When tetragonal ordered FeGe₀.₅Si₀.₅ (0 0 1) in P4/mmm (no spin) is calculated with DFT (r2SCAN), the surface energy is 1.36 J/m2.
We ran r²SCAN+U on dolerophanite (copper oxysulfate) and found that its volume is 11.9 Å³/atom. As measured, Cu2O(SO4) (C2/m) has a volume of 11.94 Å³/atom (diffraction).